| compound | symmetry | case | functional | result | measured |
|---|---|---|---|---|---|
| CuAu-type BiNa | - | Ge incorporated on the Bi sublattice, 1 in every 16 substituted | PET-MAD-S 1.6 (machine-learned potential) | energy of substitution 0.69 eV | - |
| Ga6AsP2Sb3(10-10) slab | P31m, no. 157 | 6.2-Å-thick slab | DFT (PBE) | VBM depth below vacuum 5.03 eV | - |
| ZnMg3O4(0 1 0) slab | C2/m, no. 12 | 7.6-Å-thick slab | hybrid DFT (HSE06) | electron affinity (EA) 2.92 eV | - |
| orthorhombic WTe2 | - | - | DFT (LDA) | D(E) averaged from about 0.4 eV below to about 0.4 eV above EF 0.289 states/eV per atom | - |
| AlN | - | neutral vacant N site, cell size N_atoms = 36 | DFT (PBE) | net spin magnetization integrated over the cell 0.999 Bohr magnetons; maximum spin magnetic moment on a single atom 0.039 Bohr magnetons | - |
| TiZrN2 | C2/m, no. 12 | Nb incorporated on the Zr sublattice, 25% Nb doping | DFT (PBEsol) | D(E) averaged from about 0.4 eV below to about 0.4 eV above EF 0.399 states/eV per atom | - |
| PdSe | P-3m1, no. 164 | neutral vacant Pd site, supercell size: 36 atoms, chemical potential limit: Se-rich | PET-MAD-S 1.6 (machine-learned potential) | formation energy E_f -0.44 eV | - |
| HfSiO4 | I41/amd, no. 141 | - | DFT (PBE) | formation energy per atom -3.14 eV per atom | formation enthalpy -2050 kJ/mol (powder, 298 K, drop solution calorimetry) |